Calculated properties

Within MACE-MPA-0 (machine-learned potential), TiPd₂NiSi₄ (#6) is found to have a lowest zone-centre optic mode frequency (negative when imaginary) of 81.11 cm-1.
C₂Si (#156) was studied in GW (G0W0@LDA), where its computed band gap Eg equals 2.2 eV.
zinc-blende SnGe (at 1.5 GPa) was studied in PET-OMat-S (machine-learned potential), where its V/N equals 29 Å³/atom.
Within MACE-MPA-0 (machine-learned potential), SnGe₂Si₃N₈ (#6) (+1.2% biaxial strain in the (001) plane) is found to have an elastic strain energy of 2.935 meV per atom and a direction-averaged in-plane stress σip (positive for tension) of 3.126 GPa.
GeSi₂O₆ (#5) was studied in GW (G0W0@PBE), where its computed band gap Eg equals 7.7 eV.
CoSnH₃ (#63) (at 4 GPa) was studied in rVV10, where its cell parameter a equals 3.237 angstrom, its unit cell dimension b equals 13.12 angstrom, its cell length c equals 4.745 angstrom, its D_calc equals 5.955 g/cm³ and its average distance from each atom to its closest neighbor equals 1.477 angstrom.
Within DFT (PBE), PtPdSe2S2 (P21/c) (+1.6% biaxial strain in the (001) plane) (remark: doubtful: it relaxed to a cell whose proportions differ from the given one's by over 8%) is found to have a computed band gap Eg of 0.7 eV.
WTiV₂O₈ (#6) was studied in DFT (PBE), where its V/N equals 11 Å³/atom.
Within MACE-MPA-0 (machine-learned potential), Sc₄InN₅ (#87) is found to have a V/N of 12 Å³/atom.
Al₂GaN₃ (#139) was studied in DFT (PBEsol), where its computed band gap Eg equals 2.5 eV. When Al2GaN3 (alloy, P63mc) is measured, the band gap is 4.87 eV (film, optical transmittance and reflectance).
Within PBE+U, Gd₃FeSi₃ (#12) is found to have a maximum site-projected spin moment of 7.040 μB.
SnZnS₂ (#6) was studied in rev-vdW-DF2, where its maximum distance from S to its first-shell neighbors equals 2.296 angstrom.